First-principles data

compound  symmetry  method  result  experiment
CaAg2Ga  R-3m  r2SCAN-L  density of states within about 0.2 eV of the Fermi energy 0.386 states/eV per atom; average band velocity magnitude at E_F 8.186 10⁵ m/s  -
TaVC2  Pmmn  r2SCAN  heat of formation -0.63 eV per atom  -
beta-gallium(II) sulfide  -  MACE-MPA-0+D3(BJ) (machine-learned potential)  average volume per atom 21.4 Å3/atom  volume 21.57 Å³/atom (diffraction)
Lu2WMo  P4mm  PBEsol  Debye temperature derived from elastic moduli 250.4 K  -